Crystal; Space group; Case; Method; Remark; Result; measured
CrB-type VB; -; -; PET-OMAD-S (machine-learned potential); -; lowest zone-center optical phonon frequency (negative if imaginary) 284.8 cm-1; -
ordered Cd0.75Hg0.25S0.75Se0.25; P3m1, No. 156; -; DFT-PBEsol; doubtful; "orientation-averaged phonon thermal conductivity at 300 K 3.010 W/mK; lattice contribution to the c-axis thermal conductivity at 300 K 2.175 W/mK; directionally averaged lattice thermal conductivity at 300 K without isotope scattering 3.063 W/mK"; -
Hf2CrMn3; R-3m, No. 166; +1.5% strain applied along the [1-100] axis; TASK; -; net spin moment 1.71 Bohr magnetons per atom; -
Ti3Nb3Au2; R32, No. 155; -; r²SCAN+rVV10; -; cell volume per atom 16.9 Å^3/atom; -
BaAg2Sn2; I4/mmm, No. 139; under biaxial strain of -0.75% in the (100) plane; DFT-r2SCAN; -; cell volume per atom 26.8 Å^3/atom; unstrained BaAg2Sn2 (I4/mmm): volume = 26.26 Å³/atom (diffraction)
Zn5CdTe6; P31m, No. 157; -; DFT-r2SCAN; -; calculated direct band gap 1.647 eV; -
CsMg2Cd2As3; P4mm, No. 99; -; SCAN; -; hole effective mass (harmonic mean over directions) 0.402 m0; -
CrMn2Ga; Fm-3m, No. 225; under biaxial strain of -1.2% in the (001) plane; r²SCAN+SOC; doubtful: the run may have ended in a false, metastable or unconverged electronic or spin state; net spin moment 2.89 Bohr magnetons per atom; -
GdIr3Pt2; P6/mmm, No. 191; -; DFT-PBEsol; -; cell volume per atom 17.3 Å^3/atom; -
CaBiS2Br; C2/m; -; r²SCAN+rVV10; -; calculated direct band gap 2.433 eV; -
Sc2Zr2FeRuCo2; I4mm, No. 107; under biaxial strain of +2.4% in the (001) plane; DFT-HSE06; -; calculated band gap 0.00 eV; -
hcp Au; P63/mmc; +1% uniaxial strain along [11-20]; DFT-r2SCAN; -; cell volume per atom 17.6 Å^3/atom; unstrained Au (P63/mmc): volume = 17.77 Å³/atom (diffraction)
LuRuZn2; I4/mmm, No. 139; -; HSEsol; -; calculated band gap 0.00 eV; -
TiAuIn2; P4/mmm, No. 123; -; DFT-r2SCAN; -; cell volume per atom 19.1 Å^3/atom; -
BaY2Ag3; P4/mmm, No. 123; -; PET-OMat-S (machine-learned potential); -; "single-crystal elastic constant C44 17.54 GPa; Poisson's ratio (Voigt–Reuss–Hill average) 0.312; longitudinal wave speed c_L in a polycrystal 3.294 km/s; aggregate shear-wave velocity V_S 1.722 km/s; Debye temperature from elastic constants 190.7 K"; -
SbSeO; I4/mmm, No. 139; -; SevenNet-0 (machine-learned potential); without LO-TO splitting; top zone-centre optical mode 326 cm-1; -